PbGeSe$_{2}$ in R$\bar{3}$m, no. 166 by r2SCAN+rVV10 → volume per atom 25.3 Å³/atom
RbKNa$_{2}$O$_{2}$ in Pmma, no. 51 by DFT (r2SCAN) → volume per atom 17.0 Å³/atom
Ti$_{2}$NbSb in Ama2, no. 40 by DFT (r2SCAN) → volume per atom 18.0 Å³/atom
Sr$_{2}$MnSi$_{2}$O$_{7}$ melilite by DFT (r2SCAN) → volume per atom 14.2 Å³/atom [measured: volume 14.21 Å³/atom (293 K, diffraction)]
SrPd$_{3}$As in P4mm, no. 99 by DFT (r2SCAN) → volume per atom 19.9 Å³/atom
Cs$_{5}$SiP$_{3}$ in Pnma, no. 62 by r2SCAN+rVV10 → volume per atom 35.8 Å³/atom [measured: volume 36.51 Å³/atom (diffraction)]
KAlF$_{4}$ in Amm2, no. 38 by DFT (r2SCAN) → volume per atom 13.8 Å³/atom [measured: KAlF4 (P4/mbm): volume 13.05 Å³/atom (diffraction)]
TlI-type AgCl by DFT (r2SCAN) → volume per atom 20.4 Å³/atom [measured: AgCl (Fm-3m): volume 21.33 Å³/atom (diffraction)]
B2 PdBe in Pm-3m by r2SCAN+rVV10 → volume per atom 11.0 Å³/atom [measured: volume 11.13 Å³/atom (diffraction)]
WSCl$_{4}$ in I4, no. 79 by r2SCAN+D4 → volume per atom 27.8 Å³/atom [measured: WSCl4 (P-1): volume 26.27 Å³/atom (diffraction)]
SnAs in Pm-3m by r2SCAN+rVV10 → volume per atom 22.3 Å³/atom
LaRe$_{4}$Ge$_{2}$ in I4$_{1}$/amd, no. 141 by DFT (r2SCAN) → volume per atom 18.2 Å³/atom
Tl$_{3}$(SeO$_{3}$)(OH) in R3m, no. 160 by DFT (r2SCAN) → volume per atom 20.1 Å³/atom
B2 TmCd by DFT (r2SCAN) → volume per atom 24.7 Å³/atom [measured: volume 24.21 Å³/atom (diffraction)]
LaRu$_{2}$IrSi$_{2}$ in Cmmm, no. 65 by DFT (r2SCAN) → volume per atom 16.7 Å³/atom
CePtSn in F-43m by DFT (r2SCAN) → volume per atom 25.0 Å³/atom [measured: CePtSn (Pna21): volume 23.07 Å³/atom (diffraction)]
Zr$_{7}$Mo in Im$\bar{3}$m, no. 229 by DFT (PBE) → volume per atom 21.6 Å³/atom
SrLa4Ti4O15 in P321 by DFT (PBEsol) → volume per atom 12.0 Å³/atom
ZrZnGa$_{2}$ in P4/mmm, no. 123 by DFT (r2SCAN) → volume per atom 16.5 Å³/atom
RbAgF$_{6}$ in R$\bar{3}$, no. 148 by DFT (r2SCAN) → volume per atom 15.6 Å³/atom
KCuS in Pnma, no. 62 by hybrid DFT (HSE06) → volume per atom 32.2 Å³/atom
MoO2(SeO3) in P21/m by r2SCAN+rVV10 → volume per atom 14.1 Å³/atom
Tl$_{4}$SrSe$_{3}$ in I4/mcm, no. 140 by r2SCAN+rVV10 → volume per atom 28.7 Å³/atom
Th$_{2}$PON in Amm2, no. 38 by DFT (r2SCAN) → volume per atom 20.2 Å³/atom
Ti3O4(OH)4 in C2 by DFT (r2SCAN) → volume per atom 8.8 Å³/atom
MgMo2CH4 in R-3m by DFT (r2SCAN) → volume per atom 8.4 Å³/atom
CsCdSb in P2$_{1}$3, no. 198 by DFT (PBE) → volume per atom 41.7 Å³/atom
TiPdGe in Pnma by DFT (r2SCAN) → volume per atom 15.5 Å³/atom [measured: TiPdGe (P-62m): volume 15.52 Å³/atom (293 K, diffraction)]
Ba$_{3}$Ag$_{2}$ in P$\bar{6}$m2, no. 187 by DFT (r2SCAN) → volume per atom 48.2 Å³/atom
CsTiCuAs2 in I-4m2, no spin by DFT (r2SCAN) → volume per atom 25.7 Å³/atom
CuThNSe in P4/nmm, no. 129 by DFT (r2SCAN) → volume per atom 18.1 Å³/atom
Lu2IrPd in Pmc21 by DFT (r2SCAN) → volume per atom 20.2 Å³/atom